Within PBE+D3(BJ), a two-dimensional crystal of NiPS$_{3}$ (C2/m, No. 12) (layer number N = 1) (remark: not the ground state; doubtful: the smearing may have much effect on the result) is found to have a net magnetic moment μ of 0.39 Bohr magnetons per atom.

Within PBEsol, Ga$_{2}$AlN$_{3}$(010) surface (Imm2, No. 44) (film 9.5 angstroms in thickness) is found to have a specific surface energy of 1.95 J/m2.

PtNiSi$_{2}$(100) surface (Pmn2$_{1}$, No. 31) (film 3.5 angstroms in thickness) was studied in r2SCAN (remark: doubtful), where its N(E) within ~0.2 eV of E$_{F}$ equals 0.515 states/eV per atom.

TlSe-type InTlTe$_{2}$(101) surface (I4/mcm, No. 140) (film 5.4 angstroms in thickness) was studied in PBEsol (remark: doubtful: the cells may differ in a second way, such as a distortion that only some of them made, so their differences needn't come from the stated change), where its calculated min. direct gap equals 1.301 eV.

Within SevenNet-0+D3(BJ) (machine-learned potential), Al$_{6}$As$_{2}$PSb$_{3}$ (P31m, No. 157) is found to have an E$_{f}$ of -0.25 eV atom⁻¹.

Within PBEsol, HfTiNbVO$_{8}$ (Pm, No. 6) is found to have a largest atomic spin magnetic moment of 1.561 Bohr magnetons and an energy relative to the composition-weighted average of HfTi$_{2}$VO$_{8}$ and HfNb$_{2}$VO$_{8}$ in their P2/m forms of -13.06 meV atom⁻¹.

A neutral Sc-on-In antisite (site 1 of 2) in YSc2In2N5 (R3m) (30-atom cell, from the pure elements) was studied in MACE-MPA-0 (machine-learned potential), where its E$_{form}$ equals -4.44 eV.

Within PET-MAD-S 1.6 (machine-learned potential), AuPb$_{4}$ (Ccce, No. 68) is found to have a bulk modulus B of 43 GPa.

MnCrFe$_{8}$B$_{4}$Si$_{2}$ (I4/m, No. 87) was studied in TPSS (remark: doubtful: it includes the strain energy of another functional's geometry), where its energy relative to the composition-weighted average of MnFe$_{4}$B$_{2}$Si and CrFe$_{4}$B$_{2}$Si in their I4/mcm forms equals 2.352 meV atom⁻¹.

Within rVV10, ScSbSeTe$_{2}$ (R3m, No. 160) is found to have an E$_{f}$ of -0.68 eV atom⁻¹.

RuAs$_{4}$(010) surface (P2$_{1}$/c, No. 14) (film 10.2 angstroms in thickness) was studied in PET-OMAD-S (machine-learned potential), where its specific surface energy equals 1.35 J/m2.

Within PBE, NbW$_{2}$(010) surface (Fmmm, No. 69) (film 4.6 angstroms in thickness) is found to have a mean distance to the closest neighbouring atom of 2.637 Å, a slab thickness d between the centres of the outermost atoms of 2.338 Å and a separation of the closest pair of atoms of 2.563 Å.

FeCo$_{2}$Ni$_{2}$ (C2/m, No. 12) was studied in MEAM (force field), where its bulk modulus B equals 203 GPa.

Nb2CN (P4/mmm) was studied in PBEsol, where its calculated density equals 8.174 g/cm3, its mean distance to the closest neighbouring atom equals 2.205 Å, its mean bond length at the C site for 6-fold coordination equals 2.208 Å and its mean bond length at the N site for 6-fold coordination equals 2.208 Å.

Zinc-site aluminum (Al$_{Zn}$) in MgZnO$_{2}$ (P3m1, No. 156) (with 16.7% aluminum) was studied in r2SCAN, where its calculated widest band gap in the vicinity of the Fermi level equals 1.975 eV and its calculated E$_{LUMO}$ − E$_{HOMO}$ equals 0.000 eV. Experiment gives MgZnO2 (alloy, P63mc) a band gap of 4.5 eV (film).

A neutral thallium-on-arsenic antisite (Tl$_{As}$) in Tl$_{3}$AsSe$_{2}$S (Cm, No. 8) (calculated in a cell of 28 atoms) was studied in PBEsol, where its calculated widest band gap in the vicinity of the Fermi level equals 0.459 eV and its calculated E$_{LUMO}$ − E$_{HOMO}$ equals 0.459 eV.